First-principles data

PET-OMAD-S (machine-learned potential) run on rock-salt indium monotelluride, P = 6 GPa finished: cell volume per atom = 26.2 Å^3/atom [expt.: InTe (Fm-3m) at ambient pressure: volume 29.22 Å³/atom (diffraction)]
PET-OMAD-S+D3(BJ) (machine-learned potential) run on cubic potassium tantalate, ε_biax = -1% in the (001) plane finished: cell volume per atom = 12.3 Å^3/atom [expt.: unstrained KTaO3 (Pm-3m): volume 12.69 Å³/atom (298 K, diffraction)]
DFT (LDA) run on YPd2Si2 in I4/mmm finished: cell volume per atom = 16.3 Å^3/atom
DFT (PBEsol) run on K2NiF6 (potassium hexafluoronickelate(IV)) in Fm-3m finished: cell volume per atom = 14.6 Å^3/atom
PET-OMAD-S (machine-learned potential) run on ordered CdTe0.75Se0.25 in Cm finished: cell volume per atom = 32.7 Å^3/atom
DFT (LDA) run on SrPd5 in P6/mmm finished: cell volume per atom = 17.5 Å^3/atom [expt.: volume 18.66 Å³/atom (diffraction)]
MACE-MPA-0 (machine-learned potential) run on Ag in Fm-3m, at 5 GPa finished: cell volume per atom = 17.1 Å^3/atom [expt.: Ag (Fm-3m) at ambient pressure: volume 17.06 Å³/atom (diffraction)]
DFT (LDA) run on beta-cristobalite silica in I-42d, ε_biax = +2% in the (001) plane finished: cell volume per atom = 13.4 Å^3/atom [expt.: unstrained SiO2 (P3221): volume 12.55 Å³/atom (diffraction)]